Benchmark for CuC10N2H6I4Cl2 (P-1)

### Volume
| source | value | notes |
|---|---|---|
| rVV10 | 17.33 Å³/atom | calculated |
| r²SCAN+rVV10 | 17.38 Å³/atom | calculated |
| r²SCAN+D3(BJ) | 17.67 Å³/atom | calculated |
| expt. | 18.06 Å³/atom | 293 K, diffraction |